Calculated properties

Compound  Symmetry  Case  Theory  Remark  Result  measured
Ti₅CN₄  R3̄m  -  r2SCAN meta-GGA  -  average DOS within approximately ±0.4 eV of the Fermi level 0.380 states/eV per atom  -
GePb₂SiC₃Sn  P1  -  PET-OMAD-S (machine-learned potential)  -  VRH shear modulus G 55.57 GPa; E_Hill 139.7 GPa; ω_max(Γ) of the simulation cell 719.2 cm⁻¹; enthalpy of mixing ΔH_mix from the Cm end members GeSi₃C₃Sn and GePb₃C₃Sn -5.913 meV/atom  -
lead sulphide  -  two-dimensional crystal  r2SCAN meta-GGA  -  electron affinity χ 2.50 eV  -
CdZn₃O₄  P3m1  (112̄0) facet, film 6.7 angstroms in thickness  DFT (PBE)  -  VBM depth below vacuum 5.93 eV  -
ZrPtS₂Se₂  Pm  two-dimensional crystal, 1-layer  rev-vdW-DF2  -  hole effective mass (harmonic mean over directions) 0.700 m_e  -
TaSi4C5  P3m1  -  DFT (PBE)  -  lattice constant a 3.151 angstrom; cell length c 13.14 angstrom  -
Na₂HgO₂  I4/mmm  (110) facet, film 9.8 angstroms in thickness  vdW-DF-cx  -  electron affinity χ 2.65 eV  -
Pb₃SnTe₂S₂  P4/mmm  -  MACE-MPA-0 (machine-learned potential)  -  atomic volume 31.1 Å³ per atom  -
CdZnO₂  R3m  (112̄0) facet, film 8.4 angstroms in thickness  DFT (PBE)  -  electron affinity χ 4.86 eV  -
TiNbCN  C2/m  -  r2SCAN+rVV10  -  average DOS within approximately ±0.2 eV of the Fermi level 0.352 states/eV per atom  -
MgZn₂Cd₃O₆  C2  -  revPBE+D3(BJ)  -  conduction-band effective mass 0.12 m_e  -
Pt₂ZnAg  P4/mmm  point defect Cd_Ag, on 1 of 8 sublattice sites  DFT (PBEsol)  -  average DOS within approximately ±0.4 eV of the Fermi level 0.419 states/eV per atom  -
TaNbC  P3m1  (112̄0) facet, film 7.8 angstroms in thickness  DFT (PBEsol)  -  mean nearest-neighbor separation 2.111 angstrom; height difference between the highest and lowest nuclei in the film 6.067 angstrom; separation of the closest pair of atoms 2.077 angstrom  -
iridarsenite (IrAs2)  P21/c  (010) surface, 12.2 Å film  DFT (PBE)  doubtful: the gap is so narrow that the bands may be crossed or inverted  computed direct gap Eg,dir 0.238 eV  -
CdSbS2Cl  Pnma  -  PET-OMat-S+D3(BJ) (machine-learned potential)  -  atomic volume 23.0 Å³ per atom  volume 23.80 Å³/atom (293 K, diffraction)
CaMg₉FeCo  P6̄m2  -  revPBE  -  average DOS within approximately ±0.4 eV of the Fermi level 0.750 states/eV per atom; spin polarization near EF -30.84 %; largest single-site spin moment (m_max) 2.581 μB  -